DFT results

When tetragonal CrIn (P4/nmm) is calculated with DFT (LDA) (remark: not the ground state; doubtful), the E_f is 0.3 eV/atom. We ran vdW-DF-C09 on rhombohedral CdHg3S2Te2 (R3m) (remark: doubtful: it includes the strain energy of another functional's geometry) and found that its E_f is -0.2 eV/atom. When tetragonal Nb2WGe2 (P4/mbm) is calculated with PET-OMat-S (machine-learned potential), the E_f is -0.2 eV/atom. When tetragonal AgCu2BiSe4 (I-42m) is calculated with r²SCAN+D4, the E_f is -0.2 eV/atom. We ran rev-vdW-DF2 on orthorhombic Sb3SeS (Cmcm) and found that its E_f is 0.0 eV/atom. When zircon-type LuPO4 (I41/amd) is calculated with DFT-PBEsol, the E_f is -3.1 eV/atom. When it is measured, the formation enthalpy is -1956 kJ/mol, or -3.378 eV/atom (powder, 298.15 K, oxide-melt solution calorimetry). We ran PET-OMat-S (machine-learned potential) on W2CoNiAl4 (P4mm) and found that its E_f is -0.3 eV/atom. We ran TM on tetragonal MgZn2HgSe4 (I-4) (remark: doubtful: it includes the strain energy of another functional's geometry) and found that its E_f is -0.6 eV/atom.